Simulation summary

## V2O5 (vanadium pentoxide) in C2/m, monoclinic, N incorporated on the O sublattice (N_{O}) (3-fold site), site fraction 1/20
r2SCANh results
theoretical widest DOS gap near the Fermi level E_F: 2.478 eV
theoretical HOMO-LUMO energy gap ΔE_HL: 2.478 eV
M_tot per cell: 1 Bohr magnetons
largest on-site spin moment: 0.715 Bohr magnetons
measured: undoped V2O5 (Pmmn): optical gap 2.31 eV (powder, diffuse reflectance)

## Na2HOBr in P21/m, neutral Na vacancy (4-fold site), 30-atom cell
r2SCAN+D4 results
remark: doubtful: the moment doesn't fit the electron count, so bands are partly filled on this k-mesh
theoretical widest DOS gap near the Fermi level E_F: 4.378 eV
theoretical HOMO-LUMO energy gap ΔE_HL: 0.000 eV